Q: What does PET-OMAD-S (machine-learned potential) give for B1 TiC (-0.5% [110] uniaxial strain)?
A: The average volume per atom is 9.9 Å³/atom.
Measurements on unstrained TiC (Fm-3m) find a volume of 10.13 Å³/atom (diffraction).

Task: estimate the PBEsol+D3(BJ) result for Cu3Au-type TiPt3 (-1% [110] uniaxial strain).
Answer: energy relative to the unstrained structure 1.764 meV/atom and uniaxial stress (tension positive) -4.028 GPa

Task: estimate the MACE-MPA-0 (machine-learned potential) result for Mg6SSeTe4 (space group P3m1, No. 156).
Answer: elastic modulus C44 11.47 GPa, ν (Hill average) 0.350, polycrystalline P-wave velocity 4.191 km s⁻¹, shear sound speed (polycrystalline) 2.013 km s⁻¹ and Debye temperature (elastic) 213.9 K

Task: estimate the mTASK result for C26H26S2 (space group P-1, No. 2) (at p = 2 GPa) (remark: doubtful).
Answer: harmonic mean of the directional hole effective masses 1.499 m_0

Q: What does PET-OMat-S (machine-learned potential) give for LaPtPd2Ga2 (space group Cmmm, No. 65)?
A: The average volume per atom is 18.7 Å³/atom.

Task: estimate the PBEsol+DMFT result for Mn4Ni5 (space group I4/mmm) (+3% biaxial strain in the (001) plane) (remark: not the ground state).
Answer: maximum dynamically screened moment of a d shell in the paramagnetic state 3.306 μ_B and largest instantaneous d-shell moment m_inst 3.520 μ_B

Q: What does HSE06 give for Ag2LaYS4 (space group I-4m2, No. 119)?
A: The calculated electronic band gap is 1.35 eV.

Q: What does HSE06 give for Nb8Co4SnSb3 (space group Cm, No. 8) (remark: doubtful: it includes the strain energy of another functional's geometry)?
A: The ΔHf is 0.00 eV/atom.

Task: estimate the r²SCAN+D3(BJ)-ATM result for RbCuAg2Se2 (space group C2/m).
Answer: effective mass of electrons 0.43 m_0

Q: What does PBEsol give for MgB2Se4 (space group I4/m)?
A: The effective mass of electrons is 0.47 m_0.

Task: estimate the PBEsol+DMFT result for MnAl (space group Pm-3m, No. 221) (+1.5% [111] uniaxial strain).
Answer: maximum dynamically screened moment of a d shell in the paramagnetic state 1.984 μ_B, largest instantaneous d-shell moment m_inst 2.586 μ_B and ratio of the quasiparticle effective mass to the band mass 4.366

Task: estimate the PBEsol result for Fr2NiH4 (space group I4/mmm, No. 139) (lattice parameters set to Fr2PtH4 values).
Answer: compression modulus 10 GPa

Q: What does PBEsol give for Sc2MnCuSn4 (space group Amm2, No. 38)?
A: The ρ_calc is 7.176 g/cm3, the mean NN distance is 2.734 Å, the length of lattice vector a is 7.255 Å, the cell length b is 4.065 Å, the c-axis length is 10.72 Å and the ⟨dNN⟩ (Sn site, 12-fold coordination) is 3.063 Å.

Task: estimate the PET-OMat-S (machine-learned potential) result for MnFe8Pt2Ni (space group Pmm2, No. 25).
Answer: lowest q = 0 optical phonon frequency ν_opt (minus sign if imaginary) 69.54 cm⁻¹

Q: What does SCAN give for Y3CuAg2Al3 (space group P-62m, No. 189) (remark: doubtful: it includes the strain energy of another functional's geometry)?
A: The ΔHf is -0.55 eV/atom.

Task: estimate the HSE06 result for wurtzite ZnSe (space group P63mc, No. 186) (+1.5% [11-20] uniaxial strain).
Answer: calculated direct band gap 2.321 eV, harmonic mean of the directional hole effective masses 0.383 m_0, energy relative to the unstrained structure 1.230 meV/atom and uniaxial stress (tension positive) 1.129 GPa
As measured, unstrained ZnSe (wurtzite, P63mc) has a band gap of 2.83 eV (300 K). As measured, unstrained ZnSe (zincblende, F-43m) has a hole mass of 0.6 m_e (300 K).